| Crystal | Space group | System | Functional | Remark | Result | measured |
|---|---|---|---|---|---|---|
| gaseous Ir(O2CH)2⁺ | - | cation of: bis(formato)iridium | ωB97M-V//ωB97X-D3(BJ) | - | ground-state spin multiplicity 3 | - |
| tetragonal (P42/nmc) HfO2:Ba with Ba at a cation-site fraction of 3.12% and compensating V_O at an O-site fraction of 1.56% | - | clamped to the polar phase's (111) plane at +2% biaxial strain, in its own lowest orientation, one quasi-random Hf31BaO63 cell | r2SCAN+rVV10 | the tetragonal cell is distorted, and is tetragonal only on average | mean Bader charge of Ba 1.54 e; mean Bader charge of Hf 2.73 e; mean Bader charge of O -1.37 e | - |
| PtAl2 | Fm-3m | - | RPBE on rescaled r2SCAN geometries | - | energy of formation -0.9 eV per atom | formation enthalpy -252 kJ/mol (quoted from the de Boer and Pretorius compilations) |
| Ga0.75Sc0.25N:In (16.7 cat%), layered hexagonal structure with the layers fixed flat | - | stress-free, one quasi-random Ga28Sc12In8N48 cell | PBEsol | not checked against measurements | energy relative to the wurtzite phase 227.5 meV per formula unit | - |
| H_i near the SiO2/Si0.75Ge0.25(110) interface, Si0.75Ge0.25 coherently strained to Si | - | 5.2 Å into the amorphous SiO2 from interface 2, bonded to 1 O at charge +1, bonded to 1 Si at charge -1 | HSE06 | one site in one model | net spin moment (charge state 0) 1 μB; intrinsic atomic orbital (IAO) charge of the H atom (charge state 0) 0.00 e; largest Hirshfeld spin of one atom, on H (charge state 0) 0.80 μB | - |
| clean Ru(0001) surface | - | reaction MoO2Cl2 → MoOCl2* + O* at a full inhibitor layer of 3-hexyne (bound by hexyne → C6H9* + ½ H2; 3.2 per nm²), less one molecule per cell,, 1.57 nm² cell | optB88-vdW//r2SCAN+rVV10 | not checked against measurements; from a constrained structure, not a true saddle | transition-state energy (relative to the separated reactants) -0.93 eV; shift of the transition-state energy by the inhibitor (inhibited less uninhibited surface, each at its best site) 1.54 eV | - |
| a-HfO2 with a surface OH coverage of 6.7 per nm² | - | reaction OH* + pyrrole → NC4H4* + H2O, 1.19 nm² cell, gas at 10 Pa | transition-state theory on optB88-vdW//r2SCAN+rVV10 | r2SCAN+rVV10 missed its lab check on sticking probabilities; an approximate top, which may be no true saddle; one patch of a glass that a learned potential made | Arrhenius activation energy of the reaction from the adsorbed state (250 °C) 0.54 eV; log10 of the rate constant of the reaction from the adsorbed state in s⁻¹ (250 °C) 6.4; log10 of the reverse rate constant in s⁻¹ (250 °C) 11.1; log10 of the reaction probability per collision (250 °C) -6.6 | - |
| electron-attachment-induced fragmentation of vapor-phase Hf(O)H2 into HfH2⁻ and neutral O | - | - | B2GP-PLYP-D3(BJ)//ωB97X-D3(BJ) | not checked against measurements; spin-contaminated | thermochemical threshold energy at 0 K 7.54 eV | - |
| clean W(110) surface | - | reaction Ru(EtCp)2 → C14H17Ru* + H* (by C-H scission; Ru(EtCp)2 = bis(ethylcyclopentadienyl)ruthenium) at a full inhibitor layer of butanethiol (bound by BuSH → C4H9* + S* + ½ H2; 2.7 per nm²), 1.48 nm² cell, gas at 10 Pa | transition-state theory on rev-vdW-DF2//r2SCAN+rVV10 | not checked against measurements; an unconfirmed saddle; the inhibitors move aside, over an unknown barrier; with estimated vibrations | Arrhenius activation energy of the reaction from the adsorbed state (250 °C) 1.23 eV; log10 of the rate constant of the reaction from the adsorbed state in s⁻¹ (250 °C) 0.7; log10 of the reverse rate constant in s⁻¹ (250 °C) 5.6; log10 of the reaction probability per collision (250 °C) -10.7 | - |
| bare amorphous Al2O3 substrate | - | surface Al atom (bonded to 3 O, and to Cl of the adsorbate; 0.2 Å below the adsorbate-free surface's top heavy atom) beside intact adsorbed AlMe2Cl, coverage 0.90 per nm² | r2SCAN+rVV10 | one small patch, and a learned potential made the glass; at best metastable, as a reacted form is lower | shortest bond length Al-O 1.69 Å; longest bond length Al-O 1.77 Å; bond length Al-Cl (to the adsorbate) 2.25 Å | - |
| cubic SiC (3C, F-43m) with 6.25% of the carbon atoms replaced by tellurium (3.0×10²¹ cm⁻³) | - | periodic array of neutral dopants, at the undoped r2SCAN lattice, no spin-orbit coupling | LAK on r2SCAN geometries | not checked against measurements | shift of the valence band edge on doping (aligned at the host's cores) 0.211 eV; spectral weight kept by the valence band edge 76 %; share of the valence band edge on Te 21 %; shift of the conduction band edge on doping (aligned at the host's cores) -0.513 eV; spectral weight kept by the conduction band edge 96 %; share of the conduction band edge on Te 7.5 % | - |
| aqueous-phase attack of the OH⁻ ion that cleaves the Si–N bond of Si(OH)3-NH2 (a cluster representing silicon nitride) | - | 1 further explicit water, etchant at 1 mol/L, associative path | PBE0-D3(BJ)/SMD//B3LYP-D4 | this method missed its lab check; in ωB97M-V/SMD it lies below a neighboring minimum, so is no barrier from that side; with so few waters the separated reactants lie too high, so the etchant seems too reactive | Gibbs energy of the third transition state relative to the separated reactants (H transfer, 25 °C) -9.8 kJ/mol; Gibbs energy of the fourth transition state relative to the separated reactants (Si-N breaks, 25 °C) -4.9 kJ/mol | - |
| one Al atom on free-standing pristine monolayer 1T-HfSe2 | - | at the transition state for passing through | r2SCAN+rVV10 | - | distance from the sheet's mid-plane 0.00 Å; Bader charge of Al 2.16 e; shortest Al-Se distance 2.33 Å; shortest Al-Hf distance 2.63 Å; deformation energy of the sheet 5.80 eV | - |
| HfZrO4 | Pc | N(O)–V(O) complex, polar orthorhombic phase, Hf and Zr in alternate (001) planes, charge +3, at a 3-fold site of O, C1 symmetry | PBEsol at r2SCAN's lattice | - | bond length N-O (at the defect) 1.494 Å | - |
| gas-phase dissociative ionization e⁻ + Ru(iPrCp)2 → Ru(iPrCp) + iPrCp⁺ (rearranged) + 2 e⁻ | - | - | B2GP-PLYP-D3(BJ)//ωB97X-D3(BJ) | not checked against measurements | thermochemical threshold energy at 0 K 13.39 eV | - |
| gaseous TiF4(thf) | - | name: tetrafluoro(tetrahydrofuran)titanium | binary-encounter-Bethe (BEB) theory on Hartree-Fock orbitals with an ωB97M-V threshold | not checked against measurements; Hartree-Fock's electronic state may differ from DFT's | electron-impact ionization rate coefficient (Maxwellian electrons, kT = 2 eV) 8.3e-17 m³/s; electron-impact ionization rate coefficient (Maxwellian electrons, kT = 3 eV) 1.1e-15 m³/s; electron-impact ionization rate coefficient (Maxwellian electrons, kT = 5 eV) 1e-14 m³/s; electron-impact ionization rate coefficient (Maxwellian electrons, kT = 10 eV) 7.6e-14 m³/s | - |